Simulation summary

crystal & symmetry & method & result & experimental value \\
\hline
A15 Nb$_3$Au & - & rVV10 & spin magnetic moment μ$_S$ on the niobium atom 0.00 μB & - \\
Sm2Mn3Sb4S12 & C2/m & r2SCAN meta-GGA & average volume per atom 22 Å^3/atom & volume = 22.05 Å³/atom (293 K, diffraction) \\
KAsSe$_2$ & Cc & vdW-DF3-opt2 & cell length a 7.725 Å; cell parameter along the b axis 10.361 Å; c 12.686 Å; beta 108.90 degrees & - \\
α-potassium nitrate & Pnma & BLYP & cell length a 6.790 Å; cell parameter along the b axis 5.541 Å; c 9.371 Å & a = 5.41 Å (oP20, on the paper's own axes) \\